PET-OMat-S (machine-learned potential) run on delta-TiH₂ in Fm-3m, #225, at p = 3 GPa (remark: without LO-TO splitting) finished: highest zone-center phonon frequency = 1311 cm⁻¹
EAM (force field) run on tetragonal Au₃Co₃Fe₂ in P-4m2, #115 (remark: without LO-TO splitting) finished: highest zone-center phonon frequency = 228 cm⁻¹
Stillinger-Weber (force field) run on MoS₂, two-dimensional crystal (remark: without LO-TO splitting) finished: highest zone-center phonon frequency = 506 cm⁻¹
PET-OMat-S (machine-learned potential) run on tetragonal Co₂NCl in P-4m2, #115 (remark: without LO-TO splitting) finished: highest zone-center phonon frequency = 709 cm⁻¹
PBEsol run on stishovite (SiO2) in P42/mnm (remark: without LO-TO splitting) finished: highest zone-center phonon frequency = 926 cm⁻¹ [observed: highest zone-centre phonon = 966.2 cm⁻¹ (Raman)]
LDA run on trigonal HfSSe in P-3m1, #164 (remark: without LO-TO splitting) finished: highest zone-center phonon frequency = 321 cm⁻¹
PBE run on WS2, sheet, +0.75% biaxial strain in its plane (remark: without LO-TO splitting) finished: highest zone-center phonon frequency = 424 cm⁻¹
PET-OMat-S (machine-learned potential) run on orthorhombic AlNiCu in Pmmm, #47 (remark: without LO-TO splitting) finished: highest zone-center phonon frequency = 392 cm⁻¹
r2SCAN run on trigonal AlGa₂PAs₂ in P3m1, #156, (11-20) plane strained biaxially by +1.5% (remark: without LO-TO splitting) finished: highest zone-center phonon frequency = 408 cm⁻¹
PET-OMat-S (machine-learned potential) run on PbVNAs in P3m1 (remark: without LO-TO splitting) finished: highest zone-center phonon frequency = 553 cm⁻¹
r2SCAN run on tetragonal Al₂NiNb in I4/mmm, #139 (remark: without LO-TO splitting) finished: highest zone-center phonon frequency = 345 cm⁻¹
Stillinger-Weber (force field) run on Zn2SeTe in P3m1, +3% biaxial strain in the (0001) plane (remark: without LO-TO splitting) finished: highest zone-center phonon frequency = 301 cm⁻¹
PET-OMat-S (machine-learned potential) run on tetragonal ZnNi₂Nb in P4/mmm, #123 (remark: without LO-TO splitting) finished: highest zone-center phonon frequency = 244 cm⁻¹
PBE run on monoclinic ordered In₀.₅Ga₁.₅O₃ in Cm, #8 (remark: without LO-TO splitting) finished: highest zone-center phonon frequency = 715 cm⁻¹
vdW-DF-cx run on tetragonal SnPbLi₂ in P4/mmm, #123 (remark: without LO-TO splitting) finished: highest zone-center phonon frequency = 305 cm⁻¹
MACE-MPA-0 (machine-learned potential) run on HfWCN in R3m (remark: without LO-TO splitting) finished: highest zone-center phonon frequency = 555 cm⁻¹